PBE predicts that Co2IrTiSi4 (space group Pm) has a theoretical bandgap energy of 0.0 eV.
PBEsol predicts that AuKH2O2 (space group Pm) has a mass per unit volume of 5.822 g/cc, an average nearest-neighbor distance of 1.440 Å, a cell length b of 4.137 Å, a cell parameter along the c axis of 6.243 Å, a conventional-cell β of 102.3 deg and a mean K-site bond distance (CN = 8) of 2.739 Å.
PBE predicts that In2Al2As2SbP (space group P1) (P1 order with 67% unlike pairs) has an enthalpy of formation of -0.3 eV per atom.
PBEsol gives C15 V2Zr (space group Fd-3m) an atomic volume of 16 Å^3/atom. In experiments on V2Zr (Fd-3m), the volume is 17.15 Å³/atom (diffraction).
r2SCAN+rVV10 predicts that Pb3Sn3C4Ge2 (space group P3m1) has a theoretical bandgap energy of 0.0 eV.
PBEsol predicts that NbScO4 (space group P-4m2) (remark: without LO-TO splitting) has a highest phonon wavenumber at q = 0 (without LO–TO splitting) of 659 cm-1.
SCAN predicts that LiAu (space group I41/amd) (remark: doubtful: it includes the strain energy of another functional's geometry) has an enthalpy of formation of -0.6 eV per atom.
PBE predicts that α-Si3N4 (+1.5% biaxial strain in the (0001) plane) has a mean biaxial stress (tension positive) of 6.887 GPa.
PBE gives Sc2InAlN4 (space group P2/m) a shortest Sc nearest-neighbour distance of 2.191 Å and a distance from scandium to the furthest atom in its first coordination sphere of 2.318 Å.
PBE0 predicts that BaCaHf2O6 (space group P4/mmm) has a theoretical bandgap energy of 6.0 eV.
HSE06 predicts that LaCuOSe (space group P4/nmm) has a theoretical direct band gap of 2.769 eV. As measured, it has a band gap of 2.8 eV (powder, diffuse reflectance absorption edge).
MACE-MPA-0 (machine-learned potential) predicts that a nanosheet of Ga4TeSSe2 has a lowest Γ-point phonon frequency excluding acoustic modes (imaginary reported as negative) of 55.05 cm-1.
LDA gives Ti2SrBaO6 (space group P4/mmm) an atomic volume of 12 Å^3/atom.
PBE gives ordered AlAs0.75P0.25 (space group P-43m) an electron effective mass of 0.31 m_0.
AM05 gives Na2GeO3 (space group Cmc2_1) (at 20 GPa) an electron effective mass of 0.41 m_0.
GLLB-SC predicts that Al3B5N8 (space group Cm) (-1% uniaxial strain along [100]) has an electron effective mass of 0.43 m_0.